compound; case; theory; remark; calculated width of the largest electronic gap close to E_F [eV]; measured
chalcopyrite AgAlS₂; point defect Ge_S, substituted fraction x = 1/16; HSE06; doubtful; 1.139; undoped AgAlS2 (I-42d): band gap 3.13 eV (single crystal, room-temperature gap)